Simulation summary

| compound | space group | system | lab value | method | calculated band gap [eV] |
|---|---|---|---|---|---|
| Rb2CuTaS4 | No. 5 | - | - | an optimally tuned hybrid with spin-orbit coupling | 4.11 |
| barium titanate (BaTiO3) | No. 20 | - | BaTiO3 (tetragonal, P4mm): band gap = 3.2 eV (approximate) | DFT-HSE06 | 3.58 |
| Rb2SrHfO4 | P2/c | - | - | DFT-HSE06 | 5.02 |
| orthorhombic CaMoO3 | - | spin polarisation off | - | DFT-r2SCAN | 0.00 |
| HfTaSe | No. 129 | - | - | DFT-r2SCAN | 0.00 |
| SbAsF8 | P1 | - | - | r²SCAN+D4 | 5.12 |
| Li2ZrTeO6 | No. 146 | - | band gap = 4.06 eV | DFT-HSE06 | 4.90 |
| LaIrGe | No. 198 | - | LaIrGe (tI12 (LaPtSi), I41md): band gap = 0 eV (a metal, no gap) | DFT-PBE | 0.00 |
| Na2CoO3 | No. 9 | - | - | DFT-r2SCAN | 1.27 |
| LaCuMgS3 | No. 63 | - | - | HSEsol | 2.01 |
| Cs2BaI4 | No. 9 | - | - | DFT-HSE06 | 4.77 |
| YIr2B2 | No. 70 | - | - | DFT-PBE | 0.00 |
| Cs2HgSnO4 | No. 82 | - | - | DFT-HSE06 | 2.49 |
| Hg2ZrOF6 | Fd-3m | - | - | DFT-HSE06 | 3.16 |
| CaMgCu | No. 62 | - | - | DFT-r2SCAN | 0.00 |
| La2HfN2Se2 | No. 139 | - | - | DFT-HSE06 | 1.73 |
| Zr2Ir | No. 140 | - | band gap = 0 eV (a metal, no gap) | DFT-r2SCAN | 0.00 |
| Ag2SnBr2F4 | No. 139 | - | - | DFT-HSE06 | 1.33 |
| TiSnO3 | R-3 | - | band gap = 1.82 eV (powder, diffuse reflectance) | DFT-HSE06 | 2.22 |
| rubidium peroxide (Rb2O2) | No. 136 | start: HSE06 | - | GW (G₀W₀@HSE06) | 4.14 |
| TlLuF6 | No. 11 | - | - | DFT-HSE06 | 4.96 |
| Ba2InBSe5 | No. 26 | - | - | DFT-PBE | 1.47 |
| Mg4Ti4B6O5 | No. 166 | - | - | DFT-PBE | 0.00 |
| AuVS2 | No. 166 | - | - | DFT-r2SCAN | 0.00 |
| Sc2TiCu2Si3 | No. 63 | - | - | DFT-PBE | 0.00 |
| Pb2HgF6 | No. 189 | - | - | DFT-HSE06 | 3.72 |
| cesium hexafluoroplatinate(IV) (Cs2PtF6) | No. 164 | - | - | r²SCAN+rVV10 | 3.27 |
| Cu2MnGeTe4 | I-4 | - | - | DFT-HSE06 | 0.70 |
| ZnBe4S5 | No. 156 | - | - | DFT-HSE06 | 3.55 |
| gallium germanium telluride (GaGeTe) | No. 166 | - | - | DFT-HSE06 | 0.54 |
| LiAuO2 | No. 98 | - | - | DFT-HSE06 | 3.24 |
| LuIrS3 | No. 62 | - | - | DFT-HSE06 | 2.17 |